Computed values

HSE06+D3 gives CuGeO3 (#12) (remark: not the ground state) a magnetic moment of 0.20 Bohr magnetons per atom.

r2SCAN predicts that the (110) surface of VCrIrSi (#216) (film thickness 6.2 Å) (remark: doubtful) has a magnetic moment of 0.46 Bohr magnetons per atom.

rVV10 predicts that CrZrTaC3 (#44) has a magnetic moment of 0.36 Bohr magnetons per atom.

r2SCAN predicts that the (11-20) surface of CoCu3 (P-6m2) (5.0 Å film) has a magnetic moment of 0.46 Bohr magnetons per atom.

r2SCAN gives the (001) surface of Pd2Ni (I4/mmm) (5.4 Å film) a magnetic moment of 0.59 Bohr magnetons per atom.

optPBE-vdW gives an isolated sheet of MnV2S6 (#12) (1 monolayer) (remark: doubtful) a magnetic moment of 0.11 Bohr magnetons per atom.

HSE06 gives the (001) surface of FeCoNi (Pnma) (11.2 Å film) a magnetic moment of 1.91 Bohr magnetons per atom.

HSE06 gives the (100) surface of Zn2Cr3O8 (C2/m) (14.2 Å film) a magnetic moment of 0.46 Bohr magnetons per atom.

LDA gives ScMnS2 (P4/mmm) a magnetic moment of 0.92 Bohr magnetons per atom.

PBEsol+SOC predicts that BaMnP2Se8 (P-3) has a magnetic moment of 0.25 Bohr magnetons per atom.

HSE06 gives the (010) surface of Mn6Rh5Pd (Cmmm) (12.7 Å film) a magnetic moment of 2.42 Bohr magnetons per atom.

optB88-vdW predicts that the (010) surface of La2CoPtO6 (#14) (film thickness 8.7 Å) has a magnetic moment of 0.36 Bohr magnetons per atom.

r2SCAN predicts that a (0001)-oriented film of Ba2NiF6 (ca. 9 Å thick, in the ordered crystal's own setting, outermost Ba sites occupied by Pb) has a magnetic moment of 0.22 Bohr magnetons per atom.

vdW-DF2 gives PrNiO2 (P4/mmm) a magnetic moment of 0.50 Bohr magnetons per atom.

r2SCAN+D3(BJ) gives an isolated sheet of HfVS2Se2 (#6) (2-layer) a magnetic moment of 0.18 Bohr magnetons per atom.

HSE06 predicts that the (11-20) surface of LaCoPoO6 (#149) (film thickness 10.4 Å) has a magnetic moment of 0.11 Bohr magnetons per atom.

r2SCAN predicts that the (100) surface of VPd7 (#139) (film thickness 5.8 Å) has a magnetic moment of 0.10 Bohr magnetons per atom.

LDA+SOC predicts that a (0001)-oriented film of Fe (≈8 Å thick, Fe → Ag substitution at the outermost Fe sites) has a magnetic moment of 0.26 Bohr magnetons per atom.

r2SCAN predicts that TiCoAl (#189) has a magnetic moment of 0.07 Bohr magnetons per atom.

HISS gives Pd4Ni5 (#139) a magnetic moment of 0.56 Bohr magnetons per atom.

r2SCAN gives the (001) surface of PbFCl-type NdSF (film thickness 6.8 Å) a magnetic moment of 1.00 Bohr magnetons per atom.

WC gives the (11-20) surface of Co4NiCu2 (#160) (film thickness 4.9 Å) a magnetic moment of 1.10 Bohr magnetons per atom.

TASK gives the (101) surface of Co2Fe (#140) (film thickness 5.1 Å) a magnetic moment of 2.33 Bohr magnetons per atom.

mBEEF gives In2VFCl4 (#123) a magnetic moment of 0.25 Bohr magnetons per atom.

r2SCAN gives the (001) surface of Ni8Sb (#139) (film thickness 5.4 Å) a magnetic moment of 0.51 Bohr magnetons per atom.

optB86b-vdW gives the (110) surface of Mn2TiS4 (#12) (film thickness 9.4 Å) a magnetic moment of 0.92 Bohr magnetons per atom.

r2SCAN+rVV10 predicts that the (100) surface of Rh4Ni5 (#139) (film thickness 15.5 Å) has a magnetic moment of 0.93 Bohr magnetons per atom.

BEEF-vdW gives Nd2Ni2Al (#71) a magnetic moment of 1.40 Bohr magnetons per atom.

PBEsol predicts that ordered SrMn2Si0.5Ge1.5 (#38) (remark: doubtful: it relaxed to a cell whose proportions differ from the given one's by over 8%) has a magnetic moment of 0.81 Bohr magnetons per atom.

PBEsol gives DyNi2Ge2 (#139) a magnetic moment of 0.97 Bohr magnetons per atom.

PBEsol predicts that Cr4AgZnTe5Se3 (#8) has a magnetic moment of 0.81 Bohr magnetons per atom.

LDA gives VCo2Ga (Fm-3m) a magnetic moment of 0.49 Bohr magnetons per atom. Experimentally, VCo2Ga (Fm-3m) has a saturation moment per atom of 0.48 μB.